Computed values

cubic Cs₂NaAlF₆ in Fm-3m, cubic by r2SCAN => volume 15.9 Å³ per atom [observed: Cs2NaAlF6 (R-3m): volume 16.46 Å³/atom (diffraction)]
tetragonal Ti₂Ge in P4/nmm, tetragonal by HISS => density of states within about 0.4 eV of the Fermi level 0.605 states/eV per atom